compound & symmetry & system & method & remark & result & expt. \\
\hline
Sn7Pb & P-43m & - & DFT (PBEsol) & - & formation energy 0.05 eV/atom & - \\
AgCuIn$_2$Te$_4$ (silver copper indium telluride) & I$\bar{4}$2m, tetragonal & - & hybrid DFT (HSE06) & - & mean electron effective mass 0.07 m_e & - \\
silver orthophosphate (Ag$_3$PO$_4$) & P$\bar{3}$m1, trigonal & - & hybrid DFT (HSE06) & - & lowest optical phonon at the zone centre (negative if imaginary) 24.53 cm⁻¹ & - \\
W-Ru compound W$_3$Ru & Immm, orthorhombic & - & DFT (PBEsol) & - & density of states within about 0.2 eV of the Fermi level 0.823 states/eV per atom; mean Fermi velocity 4.291 10⁵ m/s & - \\
Pt$_2$B (platinum boride) & P6$_3$/mmc, hexagonal & - & rev-vdW-DF2 & - & volume 12.8 Å³/atom & - \\
AgCuO$_2$ (silver copper oxide) & Pmmm, orthorhombic & - & DFT (r2SCAN) & - & density of states within about 0.2 eV of the Fermi level 0.494 states/eV per atom; mean Fermi velocity 3.077 10⁵ m/s; shear modulus (Hill average) 12.30 GPa; Young's modulus (Hill average) 35.70 GPa; Poisson's ratio (Hill average) 0.452; longitudinal speed of sound in a polycrystal 4.585 km/s & - \\
ZrNi2Zn3 & P6/mmm & - & DFT (PBEsol) & without LO-TO splitting & highest zone-center phonon frequency 345 cm-1 & - \\
ordered Si$_{0.5}$Ge$_{0.5}$ & P6$_3$mc, hexagonal & +1% biaxial strain in the (10-10) plane, other dimensions held & DFT (PBEsol) & without LO-TO splitting & highest zone-center phonon frequency 399 cm-1 & Si0.5Ge0.5 (diamond-type random alloy, Fd-3m): highest zone-centre phonon 490 cm⁻¹ (film, 300 K, Raman scattering) \\
Mg-Cd-Nd compound MgCd$_2$Nd & Fm$\bar{3}$m, cubic & - & MACE-MPA-0 (machine-learned potential) & - & volume 24.7 Å³/atom & - \\
BaSr3Ni4Si4 & I4mm & - & PET-OMAD-S (machine-learned potential) & without LO-TO splitting & highest zone-center phonon frequency 355 cm-1 & - \\
Pt-Cd compound Pt$_2$Cd$_3$ & P$\bar{3}$m1, trigonal & - & DFT (r2SCAN) & - & density 12.19 g/cm³; mean distance to the nearest neighbour 2.730 Å; lattice constant a 4.559 Å; lattice constant c 5.502 Å; mean distance from the Pt site to its 11 nearest neighbours 2.878 Å & - \\
Cd3 Hg2 S4 Se1 & R3m, rhombohedral & - & hybrid DFT (HSE06) & - & theoretical smallest direct gap 1.008 eV & - \\
Ta-Hf-W compound Ta$_2$HfW$_5$ & P$\bar{4}$m2, tetragonal & - & BEEF-vdW & - & volume 17.1 Å³/atom & - \\
Hf$_3$SnO$_8$ (hafnium tin oxide) & P$\bar{4}$3m, cubic & - & DFT (PBEsol) & without LO-TO splitting & highest zone-center phonon frequency 709 cm-1 & - \\
Pt-Rh-Li-Au compound Pt$_4$Rh$_6$LiAu & I4/mmm, tetragonal & - & PBEsol+DMFT & - & largest lasting moment of a d shell in the paramagnet 0.191 μB; largest instantaneous moment of a d shell 1.301 μB; mass enhancement of the quasiparticles 1.181 & - \\
Mg-Ti-In compound Mg$_3$Ti$_3$In$_2$ & Amm2, orthorhombic & - & hybrid DFT (HSE06) & - & volume 19.5 Å³/atom & - \\